Crystal & Symmetry & System & Method & Remark & Highest zone-center phonon [cm⁻¹] & experiment \\
\hline
TaCoAl$_{10}$ & R$\bar{3}$ & - & PET-OMat-S (machine-learned potential) & without LO-TO splitting & 392 & - \\
MoSiC$_2$ & P3m1 & +3% strain applied along the [0001] axis & PET-OMat-S (machine-learned potential) & without LO-TO splitting & 845 & - \\
CrMoN$_2$ & Pmm2 & - & MACE-MPA-0 (machine-learned potential) & without LO-TO splitting & 536 & - \\
VN & Fm-3m & - & DFT-r2SCAN & without LO-TO splitting & 383 & - \\
MnSe & Fm$\bar{3}$m & - & SevenNet-0 (machine-learned potential) & without LO-TO splitting & 135 & - \\
Sn2GeS3 & P-3m1 & - & DFT-PBE & without LO-TO splitting & 230 & - \\
ordered Si$_{1.5}$Ge$_{0.5}$C & P3m1 & - & PET-OMAD-S (machine-learned potential) & without LO-TO splitting & 846 & - \\
In2GaAlS6 & Cm & - & SevenNet-0 (machine-learned potential) & without LO-TO splitting & 376 & - \\
Ba2SrTi3O9 & Pmm2 & - & SevenNet-0 (machine-learned potential) & without LO-TO splitting & 717 & - \\
B2 AuZn & - & - & MACE-MPA-0 (machine-learned potential) & without LO-TO splitting & 125 & - \\
MoSe$_2$ & - & 2D form, both in-plane lattice constants changed by +1.5% & PET-OMAD-S (machine-learned potential) & without LO-TO splitting & 350 & - \\
Pd$_2$CuBi & P$\bar{6}$m2 & - & PET-MAD-S 1.6 (machine-learned potential) & without LO-TO splitting & 202 & - \\
CoIr$_3$Si$_4$ & Pm & - & MACE-MPA-0 (machine-learned potential) & without LO-TO splitting & 448 & - \\
TiSiO$_4$ & Cmmm & (010) biaxial strain, ε = -0.8% & rigid-ion Morse (force field) & without LO-TO splitting & 967 & - \\
V$_2$RuCoSi$_2$ & R$\bar{3}$m & - & SevenNet-0 (machine-learned potential) & without LO-TO splitting & 321 & - \\
tetragonal perovskite SrSnO$_3$ & - & - & MACE-MPA-0 (machine-learned potential) & without LO-TO splitting & 714 & - \\
TaSe$_2$ & - & 2D form, uniaxially strained by -0.75% along a shortest lattice vector & MACE-MPA-0 (machine-learned potential) & without LO-TO splitting & 248 & - \\
InSc$_2$AlN$_4$ & P$\bar{4}$m2 & (001) biaxial strain, ε = +1.5% & DFT-PBEsol & without LO-TO splitting & 651 & - \\
LiGaO$_2$ & P4/mmm & +0.8% strain applied along the [001] axis & SevenNet-l3i5+D3(BJ) (machine-learned potential) & without LO-TO splitting & 615 & - \\
LuTe & Fm$\bar{3}$m & in the LuSe lattice & DFT-PBEsol & without LO-TO splitting & 222 & - \\
CsCl-type RuSi & Pm$\bar{3}$m & -2% strain applied along the [110] axis & PET-MAD-S 1.6 (machine-learned potential) & without LO-TO splitting & 283 & - \\
HfPtS$_4$ & - & 2D form & DFT-PBE & without LO-TO splitting & 330 & - \\
A-type Lu$_2$O$_3$ & - & +1.5% biaxial strain in (0001), no Poisson relaxation & PBE+D3 & without LO-TO splitting & 500 & unstrained Lu2O3 (Ia-3): highest zone-centre phonon = 612 cm⁻¹ (Raman) \\
tetragonal LaOCl & P4/nmm & - & DFT-PBE & without LO-TO splitting & 448 & - \\
CdCl$_2$ & - & 2D form & DFT-PBE & without LO-TO splitting & 223 & - \\
ordered Sn$_{0.5}$Ge$_{0.5}$Te & P4/mmm & (100) biaxial strain, ε = -1% & PET-OMat-S (machine-learned potential) & without LO-TO splitting & 97 & - \\
Zr$_2$Ge$_2$PF & P4mm & - & PET-MAD-S 1.6 (machine-learned potential) & without LO-TO splitting & 341 & - \\
S & P3$_2$21 & (0001) biaxial strain, ε = -0.75% & r2SCAN+D3(BJ) & without LO-TO splitting & 509 & unstrained S (Fddd): highest zone-centre phonon = 476.8 cm⁻¹ (vibrational spectroscopy below 20 K) \\
marcasite-type FeSe2 & Pnnm & +2% biaxial strain in the (010) plane & SevenNet-l3i5 (machine-learned potential) & without LO-TO splitting & 302 & - \\
ordered Ge$_{0.25}$Si$_{0.75}$ & P$\bar{4}$m2 & +2% biaxial strain in (100), no Poisson relaxation & DFT-PBEsol & without LO-TO splitting & 470 & Ge0.25Si0.75 (diamond-type random alloy, Fd-3m): highest zone-centre phonon = 502 cm⁻¹ (film, 300 K, Raman scattering) \\
ordered Sc$_{0.8}$Ga$_{0.2}$N & R$\bar{3}$m & - & MACE-MPA-0 (machine-learned potential) & without LO-TO splitting & 631 & - \\
Y2GaN3 & I4/mmm & - & PET-OMat-S (machine-learned potential) & without LO-TO splitting & 694 & - \\